Computed values

crystal	space group	case	theory	remark	result	experimental value
NaMnSb	P4/nmm	-	GGA-PBEsol	-	lattice constant a 4.310 Å; lattice constant c 7.396 Å	a = 4.447 Å (powder, 24 K, neutron diffraction)
(11-20)-oriented ordered Ga0.8Al0.2P surface	R3m, No. 160	thickness t = 5.8 Å	GGA-PBEsol	-	electron affinity 5.13 eV	-
Al3Ga3PtPd3La2	P3m1, No. 156	-	GGA-PBEsol	-	density 8.284 g/cm³; mean distance to the nearest neighbour 2.696 Å; lattice constant a 5.441 Å; lattice constant c 8.461 Å; mean distance from Pd to its 6 nearest neighbours 2.635 Å; mean distance from Pt to its 6 nearest neighbours 2.634 Å	-
Ta2HfGe4Si2	P2, No. 3	-	SCAN	-	density of states within about 0.4 eV of the Fermi level 0.244 states/eV per atom	-
VWS2Se2	P-6m2, No. 187	Sb substituting for Se, 1 in every 8 substituted	PBE+D3(BJ)	-	substitution energy 1.50 eV	-
palladium diphosphide	C2/c, No. 15	-	GGA-PBE	-	volume 17.1 Å³/atom	-
GaBAs2	P-4m2, No. 115	C substituting for B, 1 in every 8 substituted	GGA-PBE	-	lattice constant a 3.707 Å; lattice constant c 5.433 Å; mean distance from the doped site to its 4 nearest neighbours 2.174 Å; change in volume per atom 0.343 %	-
(010)-oriented GaAlIn3N2As3 surface	Cm, No. 8	thickness t = 3.9 Å	GGA-PBE	-	electron affinity 3.65 eV	-
Zr2CN	R-3m	-	GGA-PBE	doubtful: it includes the strain energy of another functional's geometry	formation energy -1.51 eV/atom	-
NbTaCN	P3m1, No. 156	B substituting for N, 1 in every 9 substituted	GGA-PBEsol	-	lattice constant a 2.992 Å; lattice constant c 5.710 Å; mean distance from the doped site to its 6 nearest neighbours 2.276 Å; change in volume per atom 1.029 %	-
(010)-oriented Sc3Li2NaN3Cl3 surface	Cm, No. 8	thickness t = 15.0 Å	HSEsol	-	ionization potential 5.59 eV	-
Zn2MgSe3	P3m1, No. 156	-	r²SCAN	-	lattice constant a 4.066 Å; lattice constant c 9.989 Å; density 4.550 g/cm³; mean distance to the nearest neighbour 2.469 Å; shortest distance between two atoms 2.452 Å	-
(010)-oriented AlNi2As surface	Pmc21, No. 26	thickness t = 11.1 Å	MACE-MPA-0 (machine-learned potential)	-	surface energy 0.87 J/m2	-
CsCl-type CoBe	-	neutral Co vacancy, supercell of 32 atoms, under cobalt-rich conditions	GGA-PBE	-	formation energy 1.86 eV	-
gallium(III) oxide	R-3, No. 148	-	GGA-PBE	-	lattice constant a 5.093 Å; lattice constant c 14.09 Å; density 5.899 g/cm³; mean distance to the nearest neighbour 1.938 Å; shortest distance between two atoms 1.917 Å	Ga2O3 (α, R-3c): density 6.48 g/cm³ (293 K)
Ga2GeTe	R3m, No. 160	-	r²SCAN+D3(BJ)	doubtful: it includes the strain energy of another functional's geometry	formation energy -0.19 eV/atom	-
fluorite-type nickel disilicide	-	neutral Si vacancy, supercell of 24 atoms, under nickel-rich conditions	GGA-PBE	-	formation energy 0.27 eV	-
MgZnO2	P3m1	(11-20) surface, 6.6 Å film	PET-MAD-S 1.6 (machine-learned potential)	-	surface energy 1.34 J/m2	-
CdI2-type platinum diselenide	-	2D sheet, 2 monolayers	LDA	-	ionization potential 5.06 eV	-
(100)-oriented Pb6S3SeTe2 surface	C2/m, No. 12	thickness t = 6.6 Å	GGA-PBE	-	surface energy 0.42 J/m2	-
rhombohedral boron nitride	-	2D sheet, 2 monolayers	r²SCAN+rVV10	-	hole mass (harmonic mean over directions) 1.449 m_e	-
Al2Ta3TiC2	P3m1, No. 156	neutral Al antisite on the Ta site (site 1 of 3), 32-atom supercell, elemental reference states	SevenNet-0 (machine-learned potential)	-	formation energy 1.67 eV	-
ordered Hf0.75Zr0.25O2	I-42m, No. 121	neutral Li interstitial, 24-atom supercell, elemental reference states	GGA-PBE	doubtful	formation energy 1.91 eV	-
Al6Co	-	(100)-oriented slab, thickness ≈ 9 Å, indexed as {310} in the underlying cubic cell, Ru substituted for the outermost Al	revPBE	doubtful	density of states within about 0.2 eV of the Fermi level 0.473 states/eV per atom	-
AuTa5S	F-43m, No. 216	Te substituting for S, 1 in every 4 substituted	GGA-PBE	-	lattice constant a 12.74 Å; mean distance from the doped site to its 6 nearest neighbours 2.705 Å; change in volume per atom 3.154 %	-
CrB-type scandium monosilicide	Cmcm, No. 63	-	GGA-PBEsol	-	lattice constant a 3.948 Å; lattice constant b 9.818 Å; lattice constant c 3.634 Å; density 3.444 g/cm³; mean distance to the nearest neighbour 2.581 Å; shortest distance between two atoms 2.420 Å	a = 3.988, b = 9.882, c = 3.659 Å (powder, experimental cell quoted from ICSD 42946, on the paper's own axes), density 3.363 g/cm³ (X-ray)
Cu6PtNi	P-6m2	-	r²SCAN	-	formation energy -0.04 eV/atom	-
beta-Sn3N4	P63/m	(0001) surface, 5.2 Å film	GGA-PBE	doubtful: it includes the strain energy of another functional's geometry	surface energy 1.52 J/m2	-
(100)-oriented ordered AlP0.4As0.6 surface	I-4m2, No. 119	thickness t = 4.0 Å	r²SCAN	-	calculated band gap 2.41 eV	-
ferrous chloride	P42/mnm, No. 136	-	LDA	not the ground state	density of states within about 0.2 eV of the Fermi level 1.036 states/eV per atom; spin polarisation near the Fermi level -97.13 %; largest spin moment on one atom 3.497 μB	FeCl2 (hexagonal, R-3m): ordered moment 4.4 μB (for Fe, neutron diffraction)
(11-20)-oriented Zn2EuPAs surface	P3m1, No. 156	thickness t = 8.2 Å	GGA-PBEsol	-	spin polarisation near the Fermi level 94.96 %; largest spin moment on one atom 6.642 μB	-
B20 cobalt monosilicide	P213, No. 198	As substituting for Si, 1 in every 16 substituted	GGA-PBEsol	-	lattice constant a 4.400 Å; mean distance from the doped site to its 13 nearest neighbours 2.551 Å; change in volume per atom 0.915 %	-